Calculated properties

DFT-LDA run on rhombohedral V2O3, +2.4% uniaxial strain along [0001] finished: net moment = 0.4 μB per atom
r2SCAN meta-GGA run on monoclinic Ag3V2SbO6 (C2/m) finished: net moment = 0.0 μB per atom
optB86b-vdW run on MnNiBr4 (P4/nbm) finished: net moment = 0.5 μB per atom
r2SCAN meta-GGA run on triclinic LiCrMo2O8 (P-1) finished: net moment = 0.2 μB per atom
HSE06 hybrid DFT run on orthorhombic FeSe (Cmme), -1.5% biaxial strain in the (001) plane finished: net moment = 0.0 μB per atom
PBE+U run on orthorhombic Gd4CuSn8 (Pmm2) finished: net moment = 2.2 μB per atom
rev-vdW-DF2 run on MoReSn2Te8 (P3m1) finished: net moment = 0.0 μB per atom
PW91 run on rutile MnO2, -2.4% biaxial strain in the (001) plane finished: net moment = 0.0 μB per atom
revPBE run on monoclinic Ni2AuAg (P2/m) finished: net moment = 0.2 μB per atom
SCAN run on PdCo2B (Pnma), on the lattice of FeCo2B finished: net moment = 0.7 μB per atom
SCAN run on FeTaS4 (P-6m2) finished: net moment = 0.4 μB per atom
HSE06 hybrid DFT run on monoclinic ordered MnS0.5Te0.5 (Cm) finished: net moment = 0.0 μB per atom
DFT (PBEsol) run on CdCoBr4, sheet finished: net moment = 0.5 μB per atom
r2SCAN meta-GGA run on Li4VF8 (P2) finished: net moment = 0.1 μB per atom
DFT (PBEsol) run on rokühnite (H4FeO2Cl2), +0.5% biaxial strain in the (010) plane finished: net moment = 0.4 μB per atom [observed: unstrained H4FeO2Cl2 (C2/m): saturation moment per atom 0.4722 μB (in a saturating field, 4 K, static-field magnetization)]
r2SCAN meta-GGA run on tetragonal Ca4Cr3O10 (I4/mmm) finished: net moment = 0.4 μB per atom